{"compound": "CaNiGa2", "space_group": "Cmcm", "method": "GGA-PBEsol", "λ_ep": 0.379, "electronic mean free path ℓ at room temperature [nm]": 7.434}
{"compound": "Cu2PS4", "space_group": "I-42m", "system": "(001) biaxial strain, ε = +2.4%", "method": "HSE", "density of states within about 0.2 eV of the Fermi energy [states/eV per atom]": 0.541, "strain energy [meV per atom]": 3.409, "average in-plane normal stress (+ tensile, − compressive) [GPa]": 1.172}
{"compound": "CaLaPdGa", "space_group": "F-43m", "method": "rSCAN", "computed E_g [eV]": 0.00}
{"compound": "ordered ZnSn0.5Si0.5As1.5P0.5", "space_group": "P1", "method": "GGA-PBEsol", "heat of formation [eV per atom]": -0.18}
{"compound": "V3PdCu", "space_group": "Fmm2", "method": "HISS", "computed E_g [eV]": 0.00}
{"compound": "ScCsSTe", "space_group": "R3m", "method": "r²SCAN", "softest optical mode frequency at q = 0 (negative if unstable) [1/cm]": 57.21, "one-third of the trace of the high-frequency dielectric tensor": 6.546, "mean long-wavelength refractive index": 2.558}
{"compound": "SrLiSb", "space_group": "P4/nmm", "method": "GGA-PBEsol", "computed E_g [eV]": 0.62}
{"compound": "ordered Cs0.5Rb0.5HS", "space_group": "Pm", "method": "HSE", "unit cell dimension a [Å]": 4.791, "lattice constant b [Å]": 5.297, "lattice parameter c [Å]": 7.162, "ρ [g/cc]": 2.647, "avg. NN distance r_NN [Å]": 1.957, "∠(a, c) of the conventional cell [degrees]": 100.9}
{"compound": "PbMn3", "space_group": "Fm-3m", "method": "HSE", "remark": "not the ground state", "density of states within about 0.2 eV of the Fermi energy [states/eV per atom]": 0.705, "spin polarization near E_F [%]": -59.79, "highest spin moment of any atom [Bohr magnetons]": 4.446}
{"compound": "L12 Cu3Au", "method": "MACE-MPA-0 (machine-learned potential)", "remark": "without LO-TO splitting", "top zone-centre optical mode [1/cm]": 202}
{"compound": "ordered In0.5Ga0.5As0.5Sb0.5", "space_group": "P4mm", "system": "(001) biaxial strain, ε = -0.75%", "method": "LDA", "computed E_g [eV]": 0.00}
{"compound": "PtSr2O4", "space_group": "Cmmm", "method": "r2SCAN+D3(BJ)-ATM", "direction-averaged hole mass m_h (harmonic mean) [m_0]": 1.465}
{"compound": "TaSi", "space_group": "P213", "method": "SCAN", "heat of formation [eV per atom]": -0.40}
{"compound": "Ru4ZrMg", "space_group": "F-43m", "system": "+3% biaxial (001) strain at constant perpendicular cell length", "method": "PET-OMAD-S (machine-learned potential)", "softest optical mode frequency at q = 0 (negative if unstable) [1/cm]": -29.99}
{"compound": "Hf3Co", "space_group": "P4/mmm", "method": "HSE", "cell volume per atom [Å3/atom]": 18.9}
{"compound": "Sn2SiGe3", "space_group": "P3m1", "method": "HSE", "computed E_g [eV]": 0.00}
{"compound": "CdPb3Se2Te2", "space_group": "R3m", "method": "LDA", "heat of formation [eV per atom]": -0.23}
{"compound": "CuRhZn2", "space_group": "P4mm", "method": "GGA-PBEsol", "second-order elastic constant C44 [GPa]": 84.88, "direction-averaged Drude plasma frequency [eV]": 5.511, "ab-plane unscreened plasma frequency [eV]": 5.523, "c-axis unscreened plasma energy [eV]": 5.488, "direction-averaged ρλ [10⁻¹⁶ Ω m²]": 10.68, "basal-plane ρλ [10⁻¹⁶ Ω m²]": 10.38}
{"compound": "ZnNa2SiTe4", "space_group": "I-4", "method": "r²SCAN", "cell volume per atom [Å3/atom]": 32.9}
{"compound": "MoPAs", "space_group": "Cmc21", "method": "LAK", "remark": "doubtful: it includes the strain energy of another functional's geometry", "heat of formation [eV per atom]": -0.32}
{"compound": "IrNiCu", "space_group": "I4mm", "system": "at 7.5 GPa", "method": "HSE", "softest optical mode frequency at q = 0 (negative if unstable) [1/cm]": 141.9}
{"compound": "PbFeRuZr", "space_group": "F-43m", "system": "at the lattice parameters of ZrRuFeSn", "method": "r²SCAN", "softest optical mode frequency at q = 0 (negative if unstable) [1/cm]": 175.4}
{"compound": "AgCd", "space_group": "R-3m", "method": "GGA-PBEsol", "remark": "doubtful", "Fermi-surface average of v_F [10⁵ m/s]": 12.90}
{"compound": "MgSr2S3", "space_group": "P-3m1", "method": "mBEEF", "heat of formation [eV per atom]": -2.07}
{"compound": "ordered CdSe0.25Te0.75", "space_group": "Pm", "system": "(001) biaxial strain, ε = -0.5%", "method": "r²SCAN", "strain energy [meV per atom]": 0.330, "average in-plane normal stress (+ tensile, − compressive) [GPa]": -0.315}
{"compound": "ZnAuSr2", "space_group": "Amm2", "method": "r²SCAN", "heat of formation [eV per atom]": -0.52}
{"compound": "CoMnTiGe", "space_group": "F-43m", "method": "B3PW91", "computed E_g [eV]": 1.51}
{"compound": "Ti2GeN", "space_group": "R-3m", "method": "GGA-PBEsol", "ρ(300 K) [μΩ cm]": 22.7}
{"compound": "Y2Pt3PdSi2", "space_group": "P3m1", "method": "AM05", "cell volume per atom [Å3/atom]": 17.6}
{"compound": "bismuth dioxide (BiO2)", "space_group": "C2/c", "system": "-2.4% axial strain in the [100] direction", "method": "LDA", "cell volume per atom [Å3/atom]": 13.8, "measured": "unstrained BiO2 (C2/c): volume 13.98 Å³/atom (diffraction)"}
{"compound": "ordered Mg0.75Zn0.25O", "space_group": "Pmmm", "system": "(001) biaxial strain, ε = -2.4%", "method": "PBEsol+D3(BJ)", "computed lowest direct band-gap energy E_dir [eV]": 3.717}
{"compound": "Nb3HfCN3", "space_group": "Amm2", "method": "HSE", "remark": "doubtful: it includes the strain energy of another functional's geometry", "heat of formation [eV per atom]": -1.18}